Compound, Space group, Method, Remark, Result, experiment
triclinic TlSi2BTe6, P1, hybrid DFT (HSE06), -, computed E_gap 1.9 eV, -
triclinic (C5H10PN)(CH2PN), P1, r2SCAN+D4, -, D_calc 1.22 g/cc; energy above the convex hull of competing phases 256 meV/atom, -
FeVF6, P21/c, r2SCAN+U, -, volume per atom 13 Å^3/atom, -
HfRh3, Pm-3m, DFT (r2SCAN), -, magnetic moment 0.0 μ_B/atom, -
half-Heusler YPdBi, -, DFT (r2SCAN), -, ΔEf -1.1 eV/atom, -
RbBeAs, P21/m, r2SCAN+rVV10, -, magnetic moment 0.0 μ_B/atom, -
tetragonal KAgO, I4/mmm, DFT (PBE), -, volume per atom 23 Å^3/atom, volume 22.40 Å³/atom (diffraction)
PtBe2, P6222, DFT (r2SCAN), -, D_calc 11.31 g/cc; atomization energy per atom 5.06 eV/atom; density of states at the Fermi level 0.18 per eV per atom, -
YBS3, Pna21, DD-RSH-CAM with spin-orbit coupling, -, computed energy by which the lowest direct gap exceeds the band gap with the DD-RSH-CAM functional 0.06 eV, -
orthorhombic Ta3N5, Cmcm, DFT (r2SCAN), -, volume per atom 13 Å^3/atom, volume 12.82 Å³/atom (diffraction)
cubic MnPd3N, Pm-3m, DFT (r2SCAN), the magnetic order is undecided, largest atom-resolved magnetic moment 4.52 μ_B; saturation magnetization 0.00 T; magnitude of the spin polarisation of the Fermi-level density of states 0.0 %; energy advantage of parallel spin alignment over the best alternative arrangement -2 meV per magnetic atom, -
orthorhombic BaSnS3, Pnma, r2SCAN+rVV10, -, ΔEf -1.4 eV/atom, -
AgBiOSe, P4/nmm, vdW-DF-cx, -, ΔEf -0.7 eV/atom, -
LiMnP, P42/mmc, r2SCAN+rVV10, -, volume per atom 16 Å^3/atom, -
cubic VCoSb, F-43m, DFT (PBE), -, volume per atom 16 Å^3/atom, -
tetragonal Cs2PdBr6, I4/mmm, hybrid DFT (HSE06), -, computed E_gap 1.1 eV, "Cs2PdBr6 (vacancy-ordered perovskite, Fm-3m): band gap 1.6 eV (direct)"
Na4Lu3FeO8, C2/m, r2SCAN+U, -, D_calc 6.66 g/cc; energy above the convex hull of competing phases 23 meV/atom, -
trigonal Tl2Ca2SnS4, P-3m1, r2SCAN+rVV10, -, magnetic moment 0.0 μ_B/atom, -
rhombohedral Ca3N2, R-3c, an optimally tuned hybrid, -, computed E_gap 1.8 eV, "Ca3N2 (α, anti-bixbyite, Ia-3): band gap 1.55 eV"
CoNi14In7, C2/m, DFT (PBEsol), -, D_calc 9.33 g/cc; density of states at the Fermi level 0.84 per eV per atom, -
orthorhombic Ni3SnSi2, Cmc2_1, time-dependent LDA, -, main EELS peak energy (TDDFT) 19.2 eV, -
monoclinic UO2(SeO3), P2_1/m, r2SCAN+rVV10, -, volume per atom 15 Å^3/atom, volume 15.22 Å³/atom (diffraction)
trigonal GeSbI2, P-3m1, r2SCAN+rVV10, -, D_calc 5.32 g/cc; energy above the convex hull of competing phases 31 meV/atom; atomization energy per atom 2.66 eV/atom, -
hexagonal Ni6Ge2Si, P-62m, DFT (r2SCAN), -, incompressibility 187 GPa, -